HSE06 gives CsGdHgS3 (space group Cmcm) a theoretical smallest direct band-gap energy E_g,dir of 3.03 eV and a theoretical E_g (with SOC) of 3.00 eV.
HSE06 gives PbMnInBr5 (space group C2/c) a theoretical smallest direct band-gap energy E_g,dir of 3.80 eV and a theoretical E_g (with SOC) of 3.26 eV.
HSE06 gives KAgCdS2 (space group P2/c) a theoretical smallest direct band-gap energy E_g,dir of 3.42 eV and a theoretical E_g (with SOC) of 2.97 eV. Measurements on KAgCdS2 (alloy, P-3m1) find a band gap of 1.92 eV (diffuse reflectance).
HSE06 predicts that AgCoO₃ (silver cobalt oxide) (space group No. 2) has a theoretical smallest direct band-gap energy E_g,dir of 1.09 eV, a theoretical E_g (with SOC) of 1.09 eV and a theoretical spin-orbit-corrected direct band-gap energy of 1.09 eV.
HSE06 predicts that Rb₂CuMgCl₅ (rubidium copper magnesium chloride) (space group No. 36) has a theoretical smallest direct band-gap energy E_g,dir of 3.88 eV and a theoretical E_g (with SOC) of 3.83 eV.
HSE06 gives CaSn₂O₅ (calcium tin oxide) (space group No. 63) a theoretical smallest direct band-gap energy E_g,dir of 3.30 eV, a theoretical E_g (with SOC) of 3.24 eV and a theoretical spin-orbit-corrected direct band-gap energy of 3.30 eV.
HSE06 predicts that InGa2AlS6 (space group C2/c) has a theoretical smallest direct band-gap energy E_g,dir of 2.28 eV and a theoretical E_g (with SOC) of 2.28 eV.
HSE06 gives NaVOF₄·H₂O (space group No. 33) a theoretical smallest direct band-gap energy E_g,dir of 5.16 eV and a theoretical E_g (with SOC) of 5.16 eV.
HSE06 gives Rb₂ZnO₂ (rubidium zinc oxide) (space group No. 14) a theoretical smallest direct band-gap energy E_g,dir of 2.96 eV and a theoretical E_g (with SOC) of 2.95 eV.
HSE06 predicts that Li3Ni2CoO6 (space group C2/m) has a theoretical smallest direct band-gap energy E_g,dir of 2.19 eV.
HSE06 gives SrB2O(OH)6·2H2O (space group P-1) a theoretical smallest direct band-gap energy E_g,dir of 7.18 eV and a theoretical E_g (with SOC) of 7.10 eV.
r²SCAN+rVV10 predicts that Cs₄PoO₄ (space group No. 2) has a theoretical smallest direct band-gap energy E_g,dir of 2.55 eV and a theoretical E_g (with SOC) of 2.44 eV.
r²SCAN+rVV10 predicts that Fr₃H₂Br (space group No. 164) has a theoretical smallest direct band-gap energy E_g,dir of 2.73 eV, a theoretical E_g (with SOC) of 2.60 eV and a theoretical spin-orbit-corrected direct band-gap energy of 2.71 eV.
HSE06 gives CaCuO₂ (calcium copper oxide) (space group No. 63) a theoretical smallest direct band-gap energy E_g,dir of 3.65 eV.
HSE06 gives PbGeTe₂ (space group No. 166) a theoretical smallest direct band-gap energy E_g,dir of 0.95 eV, a theoretical E_g (with SOC) of 0.27 eV and a theoretical spin-orbit-corrected direct band-gap energy of 0.32 eV.
HSE06 predicts that ScSr₂O₃I (space group No. 129) has a theoretical smallest direct band-gap energy E_g,dir of 4.98 eV, a theoretical E_g (with SOC) of 4.63 eV and a theoretical spin-orbit-corrected direct band-gap energy of 4.63 eV.
HSE06 gives Sr₂InTcO₆ (strontium indium technetium oxide) (space group No. 14) a theoretical smallest direct band-gap energy E_g,dir of 1.52 eV.
HSE06 gives LaP5O14 (space group P1) a theoretical smallest direct band-gap energy E_g,dir of 7.51 eV and a theoretical E_g (with SOC) of 7.38 eV.
HSE06 predicts that K2HgSnI4 (space group C2/m) has a theoretical smallest direct band-gap energy E_g,dir of 2.74 eV, a theoretical E_g (with SOC) of 2.45 eV and a theoretical spin-orbit-corrected direct band-gap energy of 2.53 eV.
HSE06 gives TlSrIO6 (space group P312) a theoretical smallest direct band-gap energy E_g,dir of 3.33 eV, a theoretical E_g (with SOC) of 3.26 eV and a theoretical spin-orbit-corrected direct band-gap energy of 3.32 eV.
HSE06 gives Sr₃MnN₄ (strontium manganese nitride) (space group No. 1) a theoretical smallest direct band-gap energy E_g,dir of 0.86 eV.
r²SCAN+U gives MnTiV₂O₆ (manganese titanium vanadium oxide) (space group No. 1) a theoretical smallest direct band-gap energy E_g,dir of 1.01 eV.
HSE06 gives LuYO₃ (lutetium yttrium oxide) (space group No. 62) a theoretical smallest direct band-gap energy E_g,dir of 6.11 eV, a theoretical E_g (with SOC) of 6.08 eV and a theoretical spin-orbit-corrected direct band-gap energy of 6.08 eV.
HSE06 gives KTl₂F₈ (potassium thallium fluoride) (space group No. 12) a theoretical smallest direct band-gap energy E_g,dir of 3.27 eV and a theoretical E_g (with SOC) of 3.18 eV.